r2SCAN predicts that CuSi2Y (P2_1/m) has an interband ε2 (0.5 eV) of 67, an interband ε2 (0.75 eV) of 52, an interband ε2 (1 eV) of 43, an interband ε2 (1.25 eV) of 33, an interband ε2 (1.5 eV) of 29 and an interband ε2 (2 eV) of 24.

When K2TeBr6 (P21/c) is measured, the optical gap is 2.17 eV (optical). HSE06 gives monoclinic potassium hexabromotellurate a calculated band gap of 2.76 eV.

r2SCAN predicts that Ba3Rh4Ga4 (I-43m) has an electrons per atom (filled shells, Ba 5p) of 5.9, a band centre from the Fermi level (filled shells, Ba 5p) of -13.61 eV, an electrons per atom (filled shells, Rh 4d) of 8.5, a band centre from the Fermi level (filled shells, Rh 4d) of -2.21 eV, an electrons per atom (filled shells, Ga 4s) of 1.4 and a band centre from the Fermi level (filled shells, Ga 4s) of -6.29 eV.

r2SCAN gives Au2GeSiY2 (P-6m2) a permittivity at 633 nm (ε1) of -3.4 and a permittivity at 633 nm (ε2) of 21.

r2SCAN predicts that La2Ti2O7 (lanthanum dititanate) (C2/m) has an elastic constant (C46) of 23.9 GPa.

r2SCAN gives Au3In2Pt (C2/m) an electrons per atom (filled shells, In 5p) of 2.0 and a band centre from the Fermi level (filled shells, In 5p) of -4.03 eV.

r²SCAN+rVV10 gives CrHfSe4Tl (P2/m) an electron mass (along [10−1]) of 0.26 m_e, an electron mass (along b) of 0.26 m_e and an electron mass (at 12° from [101]) of 33 m_e.

r2SCAN gives IrNpO6Sr (P-31c) a sizes of spin moments (with spin-orbit coupling, Np) of 1.00 μB and a sizes of spin moments (with spin-orbit coupling, Ir) of 0.40 μB.